{"formula": "wurtzite indium monophosphide", "xc": "HSE06@PBE", "calculated minimum vertical band gap [eV]": 1.133, "lab value": "InP (P63mc): band gap 1.42 eV (nanostructure, 300 K, photoluminescence)"}
{"formula": "CdZnSe2", "sg": "P3m1", "case": "(11-20) surface, 8.4 Å film", "xc": "PBE", "calculated minimum vertical band gap [eV]": 1.705, "lab value": "bulk CdZnSe2 (alloy, F-43m): band gap 2.1 eV (experimental value quoted from Adachi's 2009 compilation)"}
{"formula": "monoclinic ordered Sn0.25Si0.75", "sg": "No. 10", "case": "(100)-oriented surface, 11.4 Å slab, dangling bonds saturated with H", "xc": "LDA", "calculated minimum vertical band gap [eV]": 0.564}
{"formula": "As1 Be1 Li1", "case": "film, in (100) orientation,, slab thickness of about 9 Å, indexed in the ordered cell, Li atoms nearest the surface replaced with Ag", "xc": "HSE06@PBE", "calculated minimum vertical band gap [eV]": 1.038}
{"formula": "orthorhombic Mg2 O3 Zn1", "sg": "No. 71", "case": "(010)-oriented surface, 8.6 Å slab", "xc": "PBE+D3(BJ)", "calculated minimum vertical band gap [eV]": 2.343}
{"formula": "Pb5S3Se2", "sg": "Immm", "case": "(010) surface, 12.2 Å film", "xc": "r²SCAN", "calculated minimum vertical band gap [eV]": 1.571}
{"formula": "SiO2", "sg": "I-4", "case": "(110) surface, 12.5 Å film", "xc": "PBE", "calculated minimum vertical band gap [eV]": 3.794, "lab value": "bulk SiO2 (P42/mnm): optical gap 8.75 eV (single crystal, 290 K, optical absorption threshold)"}
{"formula": "rock-salt KCl", "sg": "Fm-3m", "case": "(001) surface, 15.6 Å film", "xc": "HSE06", "calculated minimum vertical band gap [eV]": 6.247, "lab value": "bulk KCl (rock-salt, Fm-3m): band gap 8.5 eV (approximate)"}
{"formula": "Ge (germanium)", "case": "(111)-oriented surface, 10.0 Å slab, dangling bonds saturated with H", "xc": "LDA", "calculated minimum vertical band gap [eV]": 0.659}
{"formula": "fluorite cadmium difluoride", "sg": "No. 225", "case": "(111)-oriented surface, 12.7 Å slab", "xc": "PBE", "calculated minimum vertical band gap [eV]": 3.315, "lab value": "bulk CdF2 (Fm-3m): smallest direct gap 8.4 eV"}
{"formula": "monoclinic Al3 As3 Ga1 In2 P3", "sg": "No. 8", "case": "(010)-oriented surface, 18.2 Å slab", "xc": "HSE06", "calculated minimum vertical band gap [eV]": 2.123}
{"formula": "hexagonal C1 Ca1 F1 K1 O3", "sg": "No. 187", "case": "(11-20)-oriented surface, 12.7 Å slab", "xc": "HSE06", "calculated minimum vertical band gap [eV]": 5.625}
{"formula": "trigonal ordered Sc0.5Ga0.25Al0.25N", "sg": "No. 156", "case": "(11-20)-oriented surface, 8.3 Å slab", "xc": "HSEsol", "calculated minimum vertical band gap [eV]": 3.146}
{"formula": "monoclinic ordered Hf0.5Ti0.5O2", "sg": "No. 12", "case": "(001)-oriented surface, 19.5 Å slab", "xc": "optB88-vdW", "calculated minimum vertical band gap [eV]": 2.963}
{"formula": "hexagonal Cl1 In2 Sb1", "sg": "No. 187", "xc": "HSE06", "calculated minimum vertical band gap [eV]": 0.874}
{"formula": "MgF2 (magnesium difluoride)", "case": "film, in (100) orientation,, with a thickness of about 9 Å", "xc": "PBEsol", "calculated minimum vertical band gap [eV]": 6.406}
{"formula": "rhombohedral dibismuth triselenide", "case": "2D sheet, thickness 1 layer", "xc": "PBEsol+D3(BJ)", "calculated minimum vertical band gap [eV]": 1.263, "lab value": "Bi2Se3 (tetradymite-type, 6 quintuple layers, R-3m): optical gap 0.5 eV (few layers, film, 6 layers, optical absorption)"}
{"formula": "monoclinic WSeS (tungsten sulfide selenide)", "sg": "No. 12", "case": "2D sheet, 3 monolayers", "xc": "r2SCAN+D3(BJ)", "calculated minimum vertical band gap [eV]": 1.690, "lab value": "WSeS (alloy, P63/mmc): optical gap 1.77 eV (1 layer, micro-photoluminescence peak)"}
{"formula": "monoclinic B2 In1 N4 Y1", "sg": "No. 8", "case": "(010)-oriented surface, 5.8 Å slab", "xc": "HSE06@PBE", "calculated minimum vertical band gap [eV]": 1.922}
{"formula": "monoclinic Sb2 Se5 Sn2", "sg": "No. 8", "case": "(010)-oriented surface, 11.8 Å slab", "xc": "HSEsol", "calculated minimum vertical band gap [eV]": 1.525}
{"formula": "orthorhombic Ba1 Hf1 Te3", "sg": "No. 62", "case": "(100)-oriented surface, 4.0 Å slab", "xc": "PBE", "calculated minimum vertical band gap [eV]": 0.286}
{"formula": "trigonal As2 Ca1 Cd2", "sg": "No. 164", "case": "(11-20)-oriented surface, 8.9 Å slab", "xc": "PBE+D3", "calculated minimum vertical band gap [eV]": 0.400}
{"formula": "HfZrO4", "sg": "P21/c", "case": "(001) surface, 10.8 Å film", "xc": "HSE06@PBE", "calculated minimum vertical band gap [eV]": 5.314}
{"formula": "4H-SiC", "sg": "P63mc", "case": "(10-10) surface, 5.3 Å film, hydrogen-capped", "xc": "HSE06@PBE", "calculated minimum vertical band gap [eV]": 4.208, "lab value": "bulk SiC (3C, F-43m): smallest direct gap 5.8 eV (X5v-X1c critical point transition, assigned with band calculation, reflectivity)"}